Calculated properties

1. scheelite-type CaMoO4 (I41/a), on the r2SCAN structure: r2SCAN with independent particles and HSE06's gap clamped-ion dielectric permittivity ε(∞) 4.23
2. B1 HNa, on the r2SCAN structure: AFQMC cohesive energy (Ec) 2.04 eV atom⁻¹; vs observed: cohesive energy = 1.98 eV per atom
3. cyclohexasulfur (S): HSE06+D3 Debye temperature TD 239 K; vs observed: S (Fddd): Debye temperature = 165 K (for 0 to 10 K)
4. Na2Te (Fm-3m): vdW-DF2 cell volume per atom 33.5 A^3/atom; vs observed: volume = 32.60 Å³/atom (diffraction)
5. Hg3Te4Tl2 (C2/c, #15): r2SCAN+rVV10 ΔHf -0.24 eV atom⁻¹
6. Ba2O15P5Rb (Pc, #7), on the r2SCAN structure: HISS calculated minimum vertical gap between the valence and conduction bands 8.18 eV
7. olivine-type Cd2GeO4, on the r2SCAN structure: PBE0 calculated electronic band gap 3.52 eV; vs observed: band gap = 3.15 eV (powder, photoelectrolysis spectra)
8. GdPd (Cmcm, #63): HSE06+D3 a-axis lattice constant 3.666 Å, lattice parameter b 10.350 Å, c-axis length 4.562 Å; vs observed: a = 3.736, b = 10.55, c = 4.548 Å (diffraction, on the paper's own axes)
9. C15 TaCo2 (Fd-3m): HSE06 ΔHf -0.02 eV atom⁻¹
10. V6O13 (C2/m): optB88-vdW ΔHf -2.59 eV atom⁻¹; vs observed: formation enthalpy = -1062 kcal/mol (298 K)
11. 3C-CSi: BLYP isotropic modulus of rigidity 189 GPa, isotropic modulus of elasticity E 430 GPa, isotropic transverse contraction ratio 0.138, C11 378 GPa, C12 108 GPa, C13 108 GPa; vs observed: shear modulus = 192 GPa (zinc blende (3C, beta), quoted earlier experiment), Young's modulus = 410 GPa (β, whisker), Poisson's ratio = 0.21 (CVD, 99.9995% pure), C11 = 390 GPa (cubic), C12 = 142 GPa (cubic)
12. perovskite O3ScTb: BEEF-vdW (remark: 4f levels left out) calculated electronic band gap 4.49 eV; vs observed: O3ScTb (Pnma): band gap = 5.61 eV (film, ellipsometry)
13. ilmenite (FeO3Ti): LAK isotropic modulus of rigidity 74.8 GPa, isotropic modulus of elasticity E 199 GPa, isotropic transverse contraction ratio 0.331, C11 345 GPa, C12 151 GPa, C13 133 GPa
14. Cd3Cs2Te4 (Ibam, #72): vdW-DF2 cell volume per atom 43.1 A^3/atom; vs observed: volume = 37.08 Å³/atom (diffraction)
15. orthorhombic Ca2Ge: AM05 cell volume per atom 27.1 A^3/atom; vs observed: Ca2Ge (P63mc): volume = 31.39 Å³/atom (diffraction)
16. kamiokite (Fe2Mo3O8): optB86b-vdW spin moment at the Fe site 3.29 Bohr magnetons, spin moment at the Mo site 0.07 Bohr magnetons; vs observed: ordered moment = 4.61 μB (hexagonal polar, for Fe, 1.7 K, neutron powder diffraction)